Q: What does r2SCAN+rVV10 give for Bi₃SbTe₆ (No. 166)?
A: The formation energy is -0.24 eV/atom.

Q: What does r2SCAN give for Sr₂Pd₃CuSn₄ (No. 115)?
A: The formation energy is -0.64 eV/atom.

Q: What does r2SCAN+rVV10 give for a random alloy of (Sb₀.₁₂₅Bi₀.₈₇₅)₂Se₃ (No. 62)?
A: The formation energy is -0.41 eV/atom.

Q: What does r2SCAN give for Sr₂HfO₄ (No. 142)?
A: The formation energy is -3.44 eV/atom.

Task: estimate the r2SCAN result for a random alloy of Pt₀.₅Pd₀.₅Ge (No. 62).
Answer: formation energy -0.46 eV/atom

Task: estimate the r2SCAN result for a random alloy of CoNiMnGa (No. 225).
Answer: formation energy -0.36 eV/atom

Q: What does r2SCAN+U give for a random alloy of V0.75Al1.25O3 (C2/c)?
A: The formation energy is -3.03 eV/atom.

Q: What does r2SCAN give for GdCuO₂ (No. 166)?
A: The formation energy is -2.50 eV/atom.

Q: What does r2SCAN+U give for Magnéli phase tetravanadium heptoxide?
A: The formation energy is -2.51 eV/atom.
Experimentally, V4O7 (P-1) has a formation enthalpy of -635 kcal/mol (298 K).

Task: estimate the r2SCAN+U result for a random alloy of Sr3V0.25Ti1.75O7 (I4/mmm).
Answer: formation energy -3.36 eV/atom

Q: What does r2SCAN give for Zr₄Fe₄Si₇ (No. 139)?
A: The formation energy is -0.67 eV/atom.

Q: What does r2SCAN+rVV10 give for a random alloy of Hf0.857Cr0.143Se2 (P-3m1)?
A: The formation energy is -1.40 eV/atom.

Q: What does r2SCAN give for a random alloy of Nb3In0.5Bi0.5 (Pm-3n)?
A: The formation energy is -0.04 eV/atom.

Task: estimate the r2SCAN result for LaCuO₂ (No. 194).
Answer: formation energy -2.50 eV/atom

Task: estimate the r2SCAN+rVV10 result for CdZnSe₂ (No. 31).
Answer: formation energy -0.76 eV/atom

Q: What does r2SCAN give for a random alloy of Mg₂Ge₀.₉₇₁C₀.₀₂₉ (No. 225)?
A: The formation energy is -0.33 eV/atom.

Q: What does r2SCAN give for SrCu₃Ru₄O₁₂ (No. 204)?
A: The formation energy is -1.28 eV/atom.

Q: What does r2SCAN+U give for molybdenum(III) oxide (Mo₂O₃) (No. 167)?
A: The formation energy is -1.93 eV/atom.

Q: What does r2SCAN give for Y₅ZrN₆ (No. 12)?
A: The formation energy is -1.98 eV/atom.

Q: What does r2SCAN+rVV10 give for orthorhombic germanium disulfide (No. 43)?
A: The formation energy is -0.39 eV/atom.
In experiments on GeS2 (P21/c), the formation enthalpy is -125 kJ/mol (at 298 K, by fluorine bomb calorimetry).

Task: estimate the r2SCAN+rVV10 result for HfSnSe₃ (No. 11).
Answer: formation energy -1.04 eV/atom

Q: What does r2SCAN+rVV10 give for a random alloy of As2Te1.889Se1.111 (C2/m)?
A: The formation energy is -0.04 eV/atom.

Q: What does r2SCAN give for Ga3AlN4 (Cm)?
A: The formation energy is -0.89 eV/atom.

Task: estimate the r2SCAN result for a random alloy of CaCuAuSi₂ (No. 139).
Answer: formation energy -0.47 eV/atom